Simulation summary

We ran PBEsol on Hg3BeS4(100) (space group I-42m) (14.0 Å thick layer) and found that its theoretical smallest direct gap is 0.622 eV.
We ran r2SCAN+rVV10 on yttrium orthotantalate(100) (space group Pmn21) (3.5 Å thick layer) and found that its theoretical smallest direct gap is 4.043 eV. Measurements on bulk YTaO4 (C2/c) find a band gap of 5.0 eV (transmittance).
We ran HSE06 on B4CO4(110) (space group I-4) (16.1 Å thick layer) and found that its theoretical smallest direct gap is 6.370 eV.
When AlInP2(110) (space group I-42d) (8.0 Å thick layer) is calculated with vdW-DF-cx, the theoretical smallest direct gap is 1.761 eV. In experiments on In0.5Al0.5P (zincblende random alloy, F-43m), the smallest direct gap is 2.6 eV (film, low-temperature optical absorption).
When cryolite-type sodium hexafluoroscandate(001) (16.2 Å thick layer) is calculated with r2SCAN+D3(BJ), the theoretical smallest direct gap is 7.308 eV.
We ran LDA on ZnMgO2(100) (space group Pmmn) (9.0 Å thick layer) and found that its theoretical smallest direct gap is 0.968 eV. As measured, ZnMgO2 (alloy, P63mc) has a band gap of 4.5 eV (film).
When the (100) surface of Sr4BiTe2Br (space group I4/mmm) (13.2 Å film) is calculated with PBEsol, the theoretical smallest direct gap is 0.984 eV.
When ZnCd4S5(100) (space group Imm2) (8.1 Å thick layer) is calculated with HSEsol, the theoretical smallest direct gap is 2.695 eV.